BaSrMnWO6 (F-43m), at 16 GPa
functional: PBEsol
volume: 11 Å³/atom

GeSb2Se4 (I-4m2)
functional: PBE
density: 5.614 g/cm³
mean distance to the nearest neighbour: 2.839 Å
lattice constant a: 5.741 Å
lattice constant c: 11.34 Å
mean distance from the Se site to its first shell of neighbours: 2.862 Å

Ba2CrVS6 (P-3m1), using the Ba2TiVS6 cell parameters
functional: PBE
magnetic moment: 0.3 μB/atom

ordered Ga0.5Al0.5Sb (R3m)
functional: HSE06@PBE
theoretical band gap: 0.6 eV

Fe3CoB2 (Fmm2), +1.6% isotropic strain within the (010) plane
functional: LDA
longest distance from B to its first shell of neighbours: 2.141 Å
strain normal to the (010) plane: -1.083 %

W3PtS8 (P-6m2)
functional: vdW-DF-cx
formation energy: -0.7 eV/atom

ordered Hf0.75Ti0.25O2 (Amm2)
functional: PBE
density: 8.889 g/cm³
lattice constant a: 3.564 Å
lattice constant b: 7.110 Å
lattice constant c: 10.49 Å

calcite-type ZnCO3, +3% isotropic strain within the (10-10) plane
functional: PET-OMat-S (machine-learned potential)
volume: 10 Å³/atom
experiment: unstrained ZnCO3 (R-3c): volume 9.39 Å³/atom (diffraction)

MnFeF4, sheet
functional: PBEsol
work function: 4.8 eV

CuAlO2 (R-3m)
functional: PBEsol
density: 5.523 g/cm³
mean distance to the nearest neighbour: 2.015 Å
lattice constant a: 2.805 Å
lattice constant c: 16.22 Å
mean distance from the Cu site to its 6 nearest neighbours: 2.350 Å
experiment: density 5.06 g/cm³ (delafossite), a = 2.858, c = 16.958 Å (delafossite)

rock-salt ScN
functional: PBEsol
energy relative to the P63/mmc structure: -146.2 meV/atom

RbAu2Br3 (Cmcm)
functional: PBE
theoretical smallest direct gap: 1.401 eV

defect chalcopyrite ZnAl2Se4
functional: r2SCAN
electron effective mass: 0.22 m_e

TaSnS3Se (P3m1)
functional: MACE-MPA-0 (machine-learned potential)
remark: doubtful: it includes the strain energy of another functional's geometry
formation energy: -0.6 eV/atom

MgCoO2 (P3m1)
functional: PBE
remark: not the ground state
formation energy: -1.6 eV/atom

Sc2Te3 (C2/c), +1% isotropic strain within the (001) plane
functional: PBEsol
energy relative to the unstrained cell: 1.030 meV/atom
mean in-plane stress, positive in tension: 0.818 GPa

SnSi2CGe2 (P3m1), at 5 gigapascals
functional: PBEsol
density of states within about 0.4 eV of the Fermi level: 0.166 states/eV per atom

Ba2AsNbO6 (P4/mmm)
functional: PBEsol
remark: doubtful
density of states within about 0.2 eV of the Fermi level: 0.070 states/eV per atom

TiVO4, isolated sheet, +1.5% in-plane uniaxial strain perpendicular to the shortest lattice vector
functional: PBEsol
lattice constant a: 2.900 Å
lattice constant b: 5.151 Å
mean distance to the nearest neighbour: 1.937 Å
height between the outermost atoms: 1.925 Å
shortest distance from Ti to its first shell of neighbours: 1.948 Å
longest distance from Ti to its first shell of neighbours: 1.988 Å

WMo (Ama2), +1.2% biaxial strain in the (010) plane
functional: PET-OMAD-S (machine-learned potential)
volume: 16 Å³/atom

Ru3IrO8 (Cmmm), (010)-plane biaxial strain: +2%, cell clamped out of plane
functional: r2SCAN
remark: doubtful
longest distance from O to its first shell of neighbours: 2.028 Å

NbMoN2 (Imm2), -1.5% isotropic strain within the (001) plane
functional: r2SCAN
remark: doubtful
energy relative to the unstrained cell: 12.07 meV/atom

Zr2TiPtSi4 (Pm), +1% biaxial strain in the (001) plane
functional: r2SCAN
density of states within about 0.2 eV of the Fermi level: 0.457 states/eV per atom
energy relative to the unstrained cell: 0.568 meV/atom

In2Te5 (I4/m), +2.25% uniaxial strain along [001]
functional: LDA
volume: 33 Å³/atom
experiment: unstrained In2Te5 (C2/c): volume 35.19 Å³/atom (diffraction)

Ba2ZrRuO6 (Fm-3m), using the Ba2TiRuO6 cell parameters
functional: SevenNet-l3i5 (machine-learned potential)
bulk modulus: 214 GPa

Ge2HfN4 (Pm), +1.5% isotropic strain within the (010) plane
functional: PBEsol
volume: 14 Å³/atom

bcc Sb
functional: PBE
bulk modulus: 63 GPa
experiment: Sb (trigonal, R-3m): bulk modulus 42 GPa

Sc4CN3 (Pm-3m)
functional: LDA
density of states within about 0.2 eV of the Fermi level: 0.233 states/eV per atom
shear modulus (Hill average): 147.4 GPa
Young's modulus (Hill average): 357.6 GPa
elastic constant C11: 408.3 GPa
elastic constant C12: 107.8 GPa
elastic constant C44: 145.5 GPa

BiCuSeO (P4/nmm), -1% biaxial strain in the (110) plane
functional: r2SCAN
electron effective mass: 0.20 m_e

ordered W0.5Mo0.5Si2 (P2)
functional: SevenNet-0 (machine-learned potential)
remark: without LO-TO splitting
highest zone-center phonon: 341 cm-1

Y3Ag2HgMg3 (Amm2)
functional: PET-OMAD-S (machine-learned potential)
remark: without LO-TO splitting
highest zone-center phonon: 268 cm-1

SrAl2Ag (P4/mmm)
functional: PET-OMat-S (machine-learned potential)
formation energy: -0.1 eV/atom